DFT results

compound	symmetry	system	method	remark	volume [Å³/atom]	observed
SrSiO3	Pm-3m	-	hybrid DFT (HSE06)	-	9.7	SrSiO3 (C2/c): volume = 14.92 Å³/atom (293 K, diffraction)
Sn₂Ni	Fm3̄m, no. 225	-	DFT (PBEsol)	-	19.8	-
Pb₂Te₅	C2/m, no. 12	-	DFT (r2SCAN)	-	38.4	-
In₃Ru	P4₂/mnm, no. 136	-	HISS	-	22.0	-
Pb₃P₄	P4̄3m, no. 215	-	DFT (PBEsol)	-	25.6	-
CrSi₂ (chromium disilicide)	Fddd, no. 70	-	GAM	-	11.0	CrSi2 (P6422): volume = 12.02 Å³/atom (diffraction)
Al₂PdRu	P4/mmm, no. 123	-	PET-OMAD-S (machine-learned potential)	-	13.4	-
Ca₄GeS₅	I4, no. 79	P = 2 GPa	DFT-LDA	-	20.7	-
In₃SbTe₂ (indium antimony telluride)	P3̄m1, no. 164	-	PET-OMat-S (machine-learned potential)	-	30.4	-
wurtzite Si₀.₅Ge₀.₅	P6₃mc, no. 186	P = 6 GPa	GFN1-xTB (tight binding)	-	21.7	-
Ga₂AuLa₃	P4/mmm, no. 123	-	r²SCAN+D3(BJ)-ATM	-	26.5	-
GaTe (gallium(II) telluride)	Cm, no. 8	-	rVV10	-	31.6	GaTe (C2/m): volume = 29.94 Å³/atom (diffraction)
Al₇Hf	Fm3̄m, no. 225	-	PET-OMat-S (machine-learned potential)	-	17.1	-
SnCu₂Ca	R3̄m, no. 166	-	r²SCAN+rVV10	-	20.3	-
WNbTa₂C₃	R3m, no. 160	-	PET-OMat-S (machine-learned potential)	-	12.2	-
Cd₃SnTe₄	I4̄2m, no. 121	-	DFT (PBEsol)	-	36.8	-
AgBSSe	I2₁2₁2₁, no. 24	-	r²SCAN+D4	-	17.3	-
FeRu₂Hf₃	P4/mmm, no. 123	-	DFT (r2SCAN)	-	16.4	-
InCr₂B₂	Cmmm, no. 65	under uniaxial strain of +1.5% in the [010] direction	SevenNet-l3i5 (machine-learned potential)	-	11.4	-
ordered Ga₀.₆₂₅Al₀.₃₇₅Sb₀.₈₇₅As₀.₁₂₅	Pm, no. 6	-	hybrid DFT (HSE06)	-	28.3	-
ordered FrMnBr₀.₅Cl₂.₅	Amm2, no. 38	under uniaxial strain of +2.4% in the [100] direction	DFT (r2SCAN)	not the ground state	31.3	-
Ag₂MgSiS₄	I4̄2m, no. 121	P = 4 GPa	SCAN+rVV10	-	20.2	-
InCuZr	P6₃mc, no. 186	-	vdW-DF3-opt2	-	18.7	-
AlVTa₂N₂	P4/nmm, no. 129	-	hybrid DFT (HSE06)	-	11.7	-
anhydrite (calcium sulphate)	Cmcm, no. 63	under uniaxial strain of +1.6% in the [100] direction	DFT (PBEsol)	-	12.8	unstrained CaSO4 (Cmcm): volume = 12.72 Å³/atom (diffraction)
CuPdAsSe	P4/nmm, no. 129	-	MACE-MPA-0 (machine-learned potential)	-	23.0	-
RuB2	Pmmn	+1% biaxial strain in the (100) plane	MACE-MPA-0 (machine-learned potential)	-	9.0	unstrained RuB2 (Pmmn): volume = 8.97 Å³/atom (diffraction)
La3YSb4	Cmmm	-	vdW-DF2	-	36.6	-
TaTl₂KO₄	Cm, no. 8	-	N12	-	21.7	-
ordered Mg₀.₅Zn₀.₅Te	I4̄2d, no. 122	-0.5% biaxial strain parallel to (110)	HSEsol+SOC	-	30.3	-
ordered Sn₀.₁₂₅Ge₀.₆₂₅Si₀.₂₅	Amm2, no. 38	-	MACE-MPA-0 (machine-learned potential)	-	23.8	-
4H-zinc(II) sulfide	P6₃mc, no. 186	under uniaxial strain of +2% in the [112̄0] direction	DFT-LDA	-	18.9	unstrained ZnS (4-layer polytype, P63mc): volume = 19.81 Å³/atom (diffraction)